Cu2V4O11 (space group C2/m) (element: Cu, temperature: 600, vacancies: 4) was studied in PET-MAD corrected by r²SCAN+U, by classical dynamics (remark: perhaps an upper limit), where its log₁₀ D_tr of Cu (or upper bound) at 600 K for a vacancy fraction of 4% on its sublattice (classical MD, DFT-corrected potential) equals -6.47 cm²/s.

Ba24(BO3)8P7F (space group Cm) was studied in r²SCAN, where its bulk elastic modulus equals 46 GPa.

CaGa2Se2S2 (space group Cccm) was studied in r²SCANh, where its net magnetization equals 0.00 μB/atom.

Within r²SCAN, Cu2Th3S7 (space group P21/c) is found to have a bulk elastic modulus of 70 GPa.

Rb3Er2SbS6 (space group C2/m) was studied in HSE (remark: 4f levels left out), where its calculated E_g (direct) equals 3.41 eV and its calculated electronic band gap E_g with SOC included equals 3.08 eV.

Mo3GaSi5 (space group Fmm2) was studied in r²SCAN, where its bulk elastic modulus equals 208 GPa.

Within GGA-PBEsol, a SrZr2N3(0001) slab (space group P-3m1) is found to have an E_surf of 1.31 J/m².

antimony(III) fluoride (space group Ama2) was studied in HSE06+D3, where its calculated VBM–CBM gap equals 5.74 eV. In experiments on it, the optical gap is 4.3 eV (UV-vis-NIR absorption edge).

HgGaS2Cl (space group Pmn21) was studied in HSE, where its calculated VBM–CBM gap equals 2.26 eV.

Within r²SCAN+rVV10, Hg2ZnGeTe4 (space group I-42m) is found to have a calculated density of 6.46 g/cm3, an E_compound − E_competing phases of 121 meV atom⁻¹ and an energy of cohesion of 2.25 eV atom⁻¹.

Within LDA, YThBeAl2Si3 (space group P3m1) is found to have a calculated VBM–CBM gap of 0.00 eV.

Within r²SCAN, K2SeO3 (space group P-3m1) is found to have a formation energy from the elements of -1.60 eV atom⁻¹. When K2SeO3 (phase not stated) is measured, the formation enthalpy is -979.5 kJ/mol (298 K).